DFT results

strontium metatantalate [Imma, no. 74] was studied in r2SCAN, where its atomic volume equals 15.9 Å^3/atom. Measurements on SrTa2O6 (Pnma) find a volume of 13.12 Å³/atom (diffraction).
Ag16Hg7NiSn8Se8S24 [Cm] was studied in r²SCAN+rVV10, where its shear elastic modulus equals 13 GPa and its Young modulus equals 35 GPa.
Within r2SCAN, CoGaAl [Pmmm, no. 47] is found to have a mean E_vac for a set of vacancies of 1.37 eV.
Within the study of a defect (r²SCAN, against HSE06's band edges, with one trapped carrier's self-interaction removed), an interstitial lithium atom in germanium(IV) selenide [Fdd2, no. 43] is found to have a formation energy of the defect with the Fermi level at mid-gap, under growth conditions that favour it of 0.11 eV and an energy to form the interstitial from its elemental reservoir at a mid-gap Fermi level of -1.91 eV.
Within r2SCAN, holmium oxysulfide [P-3m1, no. 164] is found to have an atomic volume of 16.0 Å^3/atom.
Within r²SCANh, HgCd₇Si₈As₄P₁₂ [P1, no. 1] is found to have a total magnetic moment per atom of 0.00 μB per atom.
Within r2SCAN, Sc16Co24Ir7As [C2/m] is found to have a calculated density of 8.54 g/cm^3, a formation energy ΔEcp relative to the most competing phases of 46 meV atom⁻¹, a cohesive energy of 5.29 eV/atom and a density of states at the Fermi level of 0.59 per eV per atom.
Within the study of a defect in DD-RSH-CAM (with r²SCAN+rVV10's lattice and size correction), an interstitial fluorine atom in beta-thallium(I) tellurite is found to have a DD-RSH-CAM donor ionization energy of 2.13 eV, a DD-RSH-CAM acceptor ionisation energy of the defect, measured from the valence band edge of 1.50 eV and a DD-RSH-CAM depth of the defect's deepest level from the nearer band edge of 1.50 eV.
D019 WIr₃(20-21) surface was studied in r²SCAN+rVV10, where its surface energy equals 3.64 J m-2.
Co₅Ga₆(001) surface [Immm, no. 71] was studied in r2SCAN (remark: on (001), O next to Ga, H to Co), where its ΔE‡_diss(H₂O*, r²SCAN) equals 1.04 eV, its activation barrier Ea for dissociative adsorption of H₂O(g) calculated with the r2SCAN functional equals 0.70 eV and its H₂O dissociation TS energy (r2SCAN) equals 0.704 eV.
Within r²SCAN+rVV10, CrB-type LaGa (remark: the magnetic order is undecided) is found to have a total magnetic moment per atom of 0.06 μB per atom.
Within r2SCAN, TaNbAl6 [P4/mmm] is found to have an atomic volume of 15.7 Å^3/atom.
Within r2SCAN, LiTl₃O₂ [C2/m, no. 12] is found to have an atomic volume of 20.5 Å^3/atom.
W₂GaC(10-12) surface [P6₃/mmc, no. 194] was studied in r2SCAN, where its work function Φ equals 4.22 eV.
Within r2SCAN, Cu₈Mg₄Ge₄PTe₁₅(311) surface [Cm, no. 8] is found to have a surface energy of 0.40 J m-2.
Within r2SCAN, Ir₃Si₂(10-11) surface [P-3m1, no. 164] is found to have a surface energy of 2.28 J m-2.
KCo2Si2 [I4/mmm] was studied in r2SCAN, where its formation enthalpy equals -0.07 eV/atom.
Within r2SCAN, alpha-hafnium tungstate is found to have an ε∞ (r2SCAN) of 3.31.
Sr₃Bi₂Se₆ [R-3m, no. 166] was studied in HSE06, where its calculated band gap equals 1.24 eV.
Within HSE06, Sr₂TeS [R-3m, no. 166] is found to have a calculated minimum direct band gap of 3.10 eV.
AgTh₄Se₃ [I4/mmm, no. 139] was studied in r²SCAN+rVV10, where its shear elastic modulus equals 39 GPa and its Young modulus equals 104 GPa.
Al₂GeS [I-42d, no. 122] was studied in r²SCAN+rVV10, where its area fraction of {001} facets in the Wulff shape equals 4 %.
Within r2SCAN, a neutral aluminum vacancy defect in ThPtAl₃ [I4mm, no. 107] (in the aluminum-rich limit) is found to have a ΔEf of 2.32 eV.
Within r²SCAN+rVV10, barium hexathiodiphosphate(IV) [P2₁/c, no. 14] is found to have a bulk modulus of 29 GPa.
Within HSE06, as a correction to r²SCAN, the (010) surface of Ca3Mn2O7 [Cmc21] (atoms: as cut, against: InP) is found to have an ionisation potential at the HSE06 level of 7.60 eV and an electron affinity (EA) from the HSE06 hybrid functional of 4.92 eV.
Within r2SCAN, the (11-22) surface of Pt9Ga3B4 [P-62c] is found to have a surface energy of 1.39 J m-2.
Within r²SCAN with independent particles and HSE06's gap, monoclinic lithium metazirconate [C2/c, no. 15] (gap: HSE06, wavelength: 589, thickness: 500) is found to have a difference in optical absorption threshold between polarizations of 0.05 eV, an absorption coefficient at 589 nm of 0.00 per μm, a maximum theoretical power conversion efficiency (PCE) of a solar absorber layer 500 nm thick of 0.0 %, an ε∞ (IPA) of 3.68 and an Abbe's number of 41.9.
Sr4FePtO8 [Cmmm] was studied in r2SCAN, where its Wulff shape elongation equals 1.044, its Wulff shape flatness equals 1.35, its fractional area of the dominant set of symmetry-equivalent faces on the Wulff polyhedron equals 41 %, its ⟨γ⟩_Wulff equals 0.93 J m-2 and its formation energy of a 5 nm nanoparticle equals -2.206 eV/atom.
Within HSE06+MBD-FI (on r²SCAN+rVV10's structures, with its gain from restacking), Nb₃Te₄Se₂ [C2/m, no. 12] (scheme: MBD-FI, parts: layers) is found to have an E_exf (HSE06+MBD-FI) of 25.43 meV/Å^2.
PbNd4Te3 [Cmmm] was studied in r2SCAN, where its atomic volume equals 32.8 Å^3/atom.
Within r²SCAN+rVV10, In₃₆RuTe₁₇Se₁₈ [Cm, no. 8] is found to have a calculated density of 5.68 g/cm^3, a formation energy ΔEcp relative to the most competing phases of 65 meV atom⁻¹, a cohesive energy of 3.16 eV/atom and a density of states at the Fermi level of 0.00 per eV per atom.
C14 Laves phase Mg₂Cu₃Si(10-12) surface was studied in r2SCAN (remark: on (10−12), N next to Mg, H to Cu), where its ΔE‡_diss(NH₃*, r²SCAN) equals 1.22 eV, its activation barrier Ea for dissociative adsorption of NH₃(g) calculated with the r2SCAN functional equals 0.16 eV and its NH₃ dissociation TS energy (r2SCAN) equals 0.161 eV.